Simulation summary

Crystal, Space group, System, experiment, Functional, Remark, Result
K2S2O6, "P321, no. 150", -, -, HSE06, -, computed band gap 7.03 eV
Cs2LiCl3, "Cmcm, no. 63", -, -, r²SCAN+rVV10, -, enthalpy of formation -2.26 eV per atom
RbNa2TbCl6, "R3, no. 146", -, -, PBEsol, -, "piezoelectric coefficient e33 along the direction of its maximum 0.46 C m⁻²; dh 14.1 pC/N; maximum electromechanical coupling coefficient k_t² 5.9 %; largest thin-film transverse piezoelectric coefficient e31,f 0.13 C m⁻²; max. harvester FoM e31,f²/ε 0.2 GPa"
LiBePdBr5, "Pm, no. 6", -, -, HSE06, -, computed smallest valence-to-conduction band separation at the same k-point 2.45 eV
SrTc2P2, "I4/mmm, no. 139", -, -, r2SCAN, -, net magnetic moment μ 0.16 μB per atom
HfFeSn, "F-43m, no. 216", -, -, r2SCAN, -, largest atomic magnetic moment 2.04 μ_B; μ_0M_s 0.35 T; spin polarization ratio at the Fermi energy (absolute value) 28 %; FM stabilisation energy against the most favourable competing order 23 meV per magnetic atom
BiCdO2Br, "Cmcm, no. 63", -, "BiCdO2Br (alloy, I4/mmm): band gap 2.76 eV (nanostructure, diffuse reflectance)", HSE06, -, computed band gap 2.90 eV
AgZn2InTe4, "I-4, no. 82", -, -, r²SCAN+rVV10, -, ρ 5.86 g/cc; E_hull (compound itself excluded from the hull) 7 meV/atom; atomization energy per atom 2.82 eV per atom
ordered GeTe0.5Se0.5, "R3m, no. 160", -, -, r²SCAN+rVV10, -, conduction-band effective mass 0.21 m0
SrGeS2, "P21/c, no. 14", -, -, HSE06, -, computed smallest valence-to-conduction band separation at the same k-point 2.36 eV
Tc2AlSi, "Fm-3m, no. 225", -, -, PBE, -, ρ 7.72 g/cc; E_hull (compound itself excluded from the hull) 176 meV/atom; atomization energy per atom 5.79 eV per atom; Fermi-level density of states 0.89 per eV per atom
NaBaRh4As4, "Cmmm, no. 65", -, -, r²SCAN+rVV10, -, net magnetic moment μ 0.00 μB per atom
YZnAsO, P4/nmm, -, -, r2SCAN, -, ρ 5.91 g/cc; E_hull (compound itself excluded from the hull) -27 meV/atom; atomization energy per atom 4.86 eV per atom
La6IrCu, "Amm2, no. 38", -, -, r2SCAN, -, ρ 7.14 g/cc; E_hull (compound itself excluded from the hull) 37 meV/atom; atomization energy per atom 4.60 eV per atom; Fermi-level density of states 1.16 per eV per atom
Ba2ZnMoO6, "P-3m1, no. 164", -, -, HSE06, -, computed band gap 3.73 eV
MgAlSbTe, "R3m, no. 160", -, -, r²SCAN+rVV10, -, net magnetic moment μ 0.00 μB per atom
NiTe2, Pa-3, -, "NiTe2 (CdI2 type, P-3m1): density 7.74 g/cm³ (X-ray density, X-ray powder diffraction)", PBEsol, -, ρ 8.32 g/cc; Fermi-level density of states 0.37 per eV per atom
Ag2ZnCl6, "C2/m, no. 12", -, -, r²SCAN+rVV10, -, ρ 3.98 g/cc; E_hull (compound itself excluded from the hull) 30 meV/atom; atomization energy per atom 2.59 eV per atom
Ca2PtGe3, "P6/mmm, no. 191", -, -, r2SCAN, -, ρ 6.25 g/cc; E_hull (compound itself excluded from the hull) -36 meV/atom; atomization energy per atom 4.40 eV per atom; Fermi-level density of states 0.23 per eV per atom
TiGeSb, "P4/nmm, no. 129", -, -, PBEsol, -, "resistivity anisotropy ρ_max/ρ_min 3.78; ρph(300 K) along the most conductive axis 16.03 uOhm cm; square-wire resistivity ρ (w = 8 nm, T = 300 K) 34.3 uOhm cm; Drude relaxation time at 300 K 14.3 fs; plasma frequency (PBEsol) 4.01 eV; ρph(77 K) from Ziman's resistivity formula 2.65 uOhm cm"
ordered BaSe1.5S0.5, "Fmm2, no. 42", -, -, r²SCAN+rVV10, -, computed band gap 1.23 eV
Er2Pd6B, "Fm-3m, no. 225", -, -, "PBEsol, quasi-harmonic to first order", -, "average linear thermal expansion coefficient at 300 K (PBEsol) 10.3 10⁻⁶/K; average αL (PBEsol, 300–1000 K) 10.8 10⁻⁶/K; GGA-PBEsol mean Grüneisen coefficient at 300 K 1.95; (∂P/∂T)_V at 300 K from PBEsol 4.90 MPa/K"
NaVO3, "Cc, no. 9", -, NaVO3 (C2/c): formation enthalpy -1151 kJ/mol (298 K), r2SCAN, -, enthalpy of formation -2.44 eV per atom
NaNbTeS, "P63mc, no. 186", -, -, r2SCAN, -, atomic volume 21.5 Å³ per atom
SrPb3O6, R3, -, -, r2SCAN, without LO-TO splitting, ω_max(Γ) 598 cm-1
TlLu(SO4)2, "R-3, no. 148", "gap: HSE06, wavelength: 589, thickness: 500", -, "PBE with spin-orbit coupling, by independent particles and with the shift to HSE06's gap, at long wavelengths", -, static refractive index (independent-particle approximation with spin-orbit coupling) 1.76; long-wavelength birefringence in the independent-particle approximation with spin-orbit coupling 0.001
LiCu3Zn2, "P-62m, no. 189", -, -, r2SCAN, -, atomic volume 12.3 Å³ per atom
NaSnI3, "R3c, no. 161", -, -, "r²SCAN+rVV10 with independent particles and HSE06's gap, where absorption reaches 1 per μm", "by direct transitions alone, 0.07 eV above the indirect gap", photon energy at α = 1 × 10⁴ cm⁻¹ 1.96 eV
RbGaSbH, P3m1, "temperature: 300, bands: hse06, carriers: electrons, doping: 19", -, phonons at Γ and the response to a field (r²SCAN), -, AMSET input static dielectric constant ε0 10.9; effective energy of the polar optical phonons 20 meV
NbMoSn, "Cmcm, no. 63", -, -, r2SCAN, -, computed band gap 0.00 eV
Li4Mg2Al5H5, "R-3m, no. 166", -, -, r²SCAN+rVV10, -, atomic volume 11.9 Å³ per atom
CaPb2Cl6, P-62m, -, -, vdW-DF-cx, -, ρ 5.22 g/cc; E_hull (compound itself excluded from the hull) 12 meV/atom